At the MACE-MPA-0 (machine-learned potential) level, LaAgCu (P-6m2) shows a volume of 23 Å³/atom.
At the MACE-MPA-0 (machine-learned potential) level, Tl<sub>6</sub>TaNbSe<sub>8</sub> (P-43m) shows a volume of 31 Å³/atom.
According to DFT-PBE, Ba<sub>2</sub>Ca<sub>2</sub>TiRuO<sub>8</sub> (Amm2) has a volume of 14 Å³/atom.
Measurements on Sb2S3 (Pnma) find a volume of 24.41 Å³/atom (diffraction). According to PBE+D3(BJ), antimony(III) sulfide (C2/m) has a volume of 24 Å³/atom.
At the r2SCAN+rVV10 level, Ba<sub>3</sub>Sc<sub>2</sub>O<sub>6</sub> (I4/mmm) shows a volume of 17 Å³/atom.
According to MS2, Zn<sub>3</sub>Cd<sub>2</sub>HgS<sub>6</sub> (Pm) has a volume of 22 Å³/atom.
According to DFT-PBEsol, W3Cr2MoN6 (R3) has a volume of 9 Å³/atom.
At the RPBE level, ZnPb (P4/mmm) (remark: doubtful: the k-mesh, or the interpolation on it, may be too coarse) shows a volume of 25 Å³/atom.
At the DFT-PBEsol level, GeSi<sub>2</sub>N<sub>4</sub> (P2<sub>1</sub>/m) shows a volume of 11 Å³/atom.
According to MACE-MPA-0 (machine-learned potential), Ni<sub>2</sub>TiSnO<sub>6</sub> (R3) has a volume of 11 Å³/atom.
At the DFT-PBEsol level, RuCoAl2 (P4/mmm) shows a volume of 12 Å³/atom.
In experiments on Bi2Se3 (R-3m), the volume is 28.38 Å³/atom (diffraction). At the PET-OMat-S+D3(BJ) (machine-learned potential) level, rhombohedral Bi2Se3 (R-3m) shows a volume of 28 Å³/atom.
According to DFT-PBE, AgIn (P3m1) has a volume of 22 Å³/atom.
According to PBE+D3(BJ), BiSbTe3 (R3m) has a volume of 32 Å³/atom.
Experimentally, CaSi (Cmcm) has a volume of 24.22 Å³/atom (diffraction). According to PET-OMAD-S (machine-learned potential), CrB-type calcium monosilicide (Cmcm) has a volume of 23 Å³/atom.
In the lab, CoF3 (R-3c) shows a volume of 12.09 Å³/atom (diffraction). According to PET-OMat-S (machine-learned potential), cobaltic fluoride (R-3c) (remark: not the ground state) has a volume of 12 Å³/atom.
In experiments on InGaO3 (P63/mmc), the volume is 11.42 Å³/atom (diffraction). According to DFT-PBE, InGaO<sub>3</sub> (R3c) has a volume of 12 Å³/atom.
According to PET-OMAD-S (machine-learned potential), TiZrGe<sub>2</sub>Si<sub>2</sub> (F222) has a volume of 16 Å³/atom.
According to PET-OMat-S (machine-learned potential), MgCdTe<sub>2</sub> (R3m) has a volume of 35 Å³/atom.
According to DFT-r2SCAN, Ta<sub>4</sub>Nb<sub>2</sub>N<sub>3</sub> (Cm) has a volume of 13 Å³/atom.
According to PET-OMAD-S (machine-learned potential), Cu<sub>4</sub>Al<sub>3</sub> (C2/m) has a volume of 13 Å³/atom.
Measurements on ZrN (Fm-3m) find a volume of 11.99 Å³/atom (diffraction). According to MS2, rock salt zirconium(III) nitride has a volume of 12 Å³/atom.
Experiment gives GeO2 (P42/mnm) a volume of 9.26 Å³/atom (diffraction). According to DFT-PBEsol, germanium oxide (P6<sub>4</sub>22) has a volume of 16 Å³/atom.
According to PET-OMat-S (machine-learned potential), La<sub>2</sub>Pd<sub>4</sub>Zn<sub>3</sub>Ge<sub>3</sub> (P6/mmm) has a volume of 19 Å³/atom.
According to DFT-PBEsol, CsKS (F-43m) has a volume of 38 Å³/atom.
As measured, Te (P3121) has a volume of 33.99 Å³/atom (diffraction). At the DFT-r2SCAN level, Te (Pm-3m) shows a volume of 32 Å³/atom.
At the PET-OMAD-S (machine-learned potential) level, Cu<sub>4</sub>Cd<sub>2</sub>Sn<sub>2</sub>Te<sub>7</sub>S (Cm) shows a volume of 28 Å³/atom.
According to DFT-PBE, Na<sub>3</sub>CuI<sub>4</sub> (P-43m) has a volume of 41 Å³/atom.
At the PET-OMat-S (machine-learned potential) level, Mn<sub>2</sub>Co<sub>2</sub>Al<sub>3</sub>In (Fmmm) shows a volume of 13 Å³/atom.
At the PET-OMAD-S+D3(BJ) (machine-learned potential) level, YInB2N4 (Cm) shows a volume of 12 Å³/atom.
According to DFT-PBE, ZrTaB<sub>2</sub> (R-3m) has a volume of 13 Å³/atom.
According to DFT-r2SCAN, LuLa (P-6m2) has a volume of 34 Å³/atom.